MgNiO₂ in Pmmm, uniaxial strain ε = -3% along [001] by PET-OMat-S (machine-learned potential) => volume 9.4 Å³/atom
OsBi2 in Pnnm by r²SCAN => volume 24.3 Å³/atom
InGa₂S₂ in R3m by GGA-PBEsol => energy of formation -0.37 eV/atom
NO₂ in P-1, under 4 GPa pressure by r²SCAN+D3(BJ) => volume 10.6 Å³/atom; vs measured: NO2 (P21/c) at ambient pressure: volume = 13.54 Å³/atom (228 K, diffraction)
Pd2CuSn in I4/mmm, -4.5% biaxial strain in the (010) plane by MACE-MPA-0 (machine-learned potential) => volume 15.4 Å³/atom
MgIn₃ in Pm-3m by PET-OMAD-S (machine-learned potential) => shear modulus (Hill average) 8.70 GPa, Young's modulus (Hill average) 24.47 GPa, elastic constant C11 52.99 GPa, elastic constant C12 39.05 GPa, elastic constant C44 10.08 GPa, Poisson's ratio (Hill average) 0.407
Y₄PbGe₇ in Cm by MACE-MPA-0 (machine-learned potential) => bulk modulus 57 GPa
CsNaMoCl₆ in P312, (0001) in-plane biaxial strain of +2.4%, no out-of-plane cell relaxation by r²SCAN => lowest optical phonon at the zone centre (negative if imaginary) 24.48 cm⁻¹
FrCs₂I₃Cl₆ in C2/m by DD-RSH-CAM => calculated smallest direct gap 4.851 eV
TaPt8 in I4/mmm, -0.8% uniaxial strain along [100] by r²SCAN => volume 15.4 Å³/atom
Nb in Fddd by PBEsol+DMFT => largest lasting moment of a d shell in the paramagnet 0.095 μB, largest instantaneous moment of a d shell 1.736 μB, mass enhancement of the quasiparticles 1.113
BiNbO₄ in Cmc2₁, (001) in-plane biaxial strain of +2%, no out-of-plane cell relaxation by r²SCAN => mean distance to the nearest neighbour 2.018 Å, longest distance from Bi to its first shell of neighbours 2.833 Å
GaAl₄P₅ in I-4, (001) in-plane biaxial strain of +1.6%, no out-of-plane cell relaxation by BEEF-vdW => calculated smallest direct gap 2.426 eV
Au₂ZnSiS₄ in I-42m by HSE => energy of formation -0.39 eV/atom
Zr₂C in C2/m by GGA-PBEsol => volume 16.8 Å³/atom
HfZrB₄ in P6/mmm by PET-OMAD-S (machine-learned potential) => bulk modulus 222 GPa
GaBAs₂ in P3m1, (0001) in-plane biaxial strain of -1.2% by GGA-PBEsol => energy relative to the unstrained cell 3.593 meV/atom, mean in-plane stress, positive in tension -2.697 GPa
Cd₂PbSiPAs₃ in P1 by r²SCAN => energy of formation -0.14 eV/atom
NaInSnF6 in P312 by r²SCAN+SOC => energy of formation -2.61 eV/atom
SrMg₂H₆ in P-31m, (11-20) in-plane biaxial strain of -0.75% by HSE => volume 12.9 Å³/atom
Sc₂InAl₃N₆ in P-3m1, (0001) in-plane biaxial strain of +1.6%, no out-of-plane cell relaxation by HSE => calculated band gap 2.42 eV
Ti₃NbPt₂ in P4/mmm by HSE => volume 16.0 Å³/atom
Ir₂CdGa in P4/mmm by GGA-PBEsol (remark: without LO-TO splitting) => top optical phonon 226 cm-1
ZrTe₂ in R-3m, under 1.5 GPa pressure by HSEsol => density of states within about 0.2 eV of the Fermi level 0.186 states/eV per atom, mean Fermi velocity 5.273 10⁵ m/s